| Crystal | Symmetry | Case | Theory | Remark | Calculated electronic band gap [eV] | measured |
|---|---|---|---|---|---|---|
| AlN | Fm-3m | (110) surface, 11.5 Å film | PBE0@PBE | - | 3.1 | bulk AlN (wurtzite, P63mc): band gap = 6.2 eV (298 K) |
| MgZn₂O₃ (magnesium zinc oxide) | No. 44 | (010) face, d_slab = 19.4 Å | DFT-PBE | - | 1.6 | MgZn2O3 (alloy, P63mc): band gap = 3.99 eV (film, optical transmission) |
| SrPbTi2O6 | P4/mmm | - | B3LYP | - | 3.6 | Pb0.5Sr0.5TiO3 (alloy): optical gap = 3.55 eV (film) |
| Al₄SbAs₃ | No. 215 | - | rSCAN | - | 1.1 | - |
| Cd₂ZnS₂Se | No. 156 | - | DFT-PBE | - | 1.0 | - |
| CsCl-type ZrRu | - | (110) face, d_slab = 13.7 Å | DFT-PBEsol | - | 0.0 | - |
| Ti₂NbN₃ (titanium niobium nitride) | No. 71 | (001) face, d_slab = 9.1 Å | DFT (r2SCAN) | - | 0.0 | - |
| NbCrN (niobium chromium nitride) | No. 129 | (100) face, d_slab = 7.6 Å | RPBE | doubtful | 0.0 | - |